Computed values

AM05 run on lithium peroxide (space group P-6m2, #187) finished: V/N = 8.4 A^3/atom [experimental value: LiO (P63/mmc): volume 8.37 Å³/atom (diffraction)]
PBEsol run on Al1 As1 Hg1 Se1 Te3 (space group P1, #1) (remark: doubtful) finished: conduction-band effective mass = 0.47 m_e
PET-OMat-S (machine-learned potential) run on Au1 Sn1 Zn1 Zr1 (space group Pmmm, #47) (remark: without LO-TO splitting) finished: highest Γ-point phonon frequency = 206 cm-1
rVV10 run on Cd1 I6 Pb2 (space group P-31m, #162) finished: heat of formation = -0.96 eV per atom
PET-OMat-S (machine-learned potential) run on NiSnO3 (space group R-3), -2.25% uniaxial strain along [11-20], other dimensions held finished: lowest Γ-point phonon frequency excluding acoustic modes (imaginary reported as negative) = 140.4 cm-1
vdW-DF-cx run on In1 N2 Sc1 (space group R3m, #160), +0.75% uniaxial strain along [0001] finished: E(ε) − E(0) = 0.448 meV per atom, applied uniaxial stress (σ > 0 for tension) = 1.308 GPa
r²SCAN+D3(BJ) run on NiAs-type AlAs (space group P63/mmc) finished: electronic DOS in a window of about ±0.2 eV centered on the Fermi energy = 0.155 states/eV per atom, mean magnitude of the group velocity on the Fermi surface = 7.169 10⁵ m/s
PBEsol run on Mn1 Mo1 Ta8 (space group P-1, #2), at 7.5 GPa finished: lowest Γ-point phonon frequency excluding acoustic modes (imaginary reported as negative) = 113.7 cm-1
r2SCAN run on lead dioxide (space group C2/m, #12) finished: lattice parameter along the a axis = 15.59 angstrom, cell length b = 3.396 angstrom, cell length c = 5.021 angstrom, calculated density = 9.005 g/cm3, average nearest-neighbor distance = 2.164 angstrom, β (conventional cell) = 95.07 deg [experimental value: PbO2 (phase not stated): density 9375 kg/m³ (tetragonal)]
HSE06 run on Ca3 Se1 Te2 (space group Immm, #71) finished: V/N = 30.4 A^3/atom
PBEsol run on nickel trialuminide (space group C2/m, #12), -1% uniaxial strain along [100] (remark: without LO-TO splitting) finished: highest Γ-point phonon frequency = 397 cm-1
rVV10 run on Pt1 S2 Se2 Ti1 (space group P-3m1, #164) (remark: without LO-TO splitting) finished: highest Γ-point phonon frequency = 316 cm-1
LDA run on Cs1 Fr3 H4 Pt2 (space group Amm2, #38), +3% biaxial strain in the (100) plane finished: V/N = 25.5 A^3/atom
r2SCAN run on Cu1 Rh1 Y1 Zn1 (space group F-43m, #216) finished: heat of formation = -0.37 eV per atom
HSEsol run on K1 Rb3 Se2 (space group P-4m2, #115) finished: calculated energy gap = 2.58 eV
PBEsol run on Cu1 K1 O1 (space group Cmcm, #63) finished: calculated smallest valence-to-conduction band gap at the same k-point = 1.189 eV